formula, symmetry, case, method, calculated minimum vertical band gap [eV], experiment
orthorhombic HfZrO4 (hafnium zirconate), "P2_12_12, no. 18", -, HSE06@PBE, 6.377, -
cubic MgO (magnesium monoxide), "Fm-3m, no. 225", -, GW (G₀W₀@PBE), 7.650, "band gap 7.67 eV (ground-state structure, not zinc-blende; at Γ)"
tetragonal Ca2InSbO6, "P4/mmm, no. 123", -, HSE06 hybrid DFT, 3.711, "Ca2InSbO6 (P21/c): band gap 4.5 eV (powder, diffuse reflectance)"
monoclinic CPb2O6, "C2, no. 5", -, GW (G₀W₀@PBE), 0.831, -
Sc2GaAlS6, Cm, -, mBJ, 1.598, -
KSrH3, Pm-3m, -, DFT (PBEsol), 1.633, -
Hf3TiSe8, -, "two-dimensional structure, uniaxial ΔL/L_0 = +0.5% along the in-plane direction orthogonal to a shortest lattice vector", GLLB-SC, 0.829, -
monoclinic GeSi2N4, "Cc, no. 9", under biaxial strain of -1% in the (010) plane, GLLB-SC, 5.063, -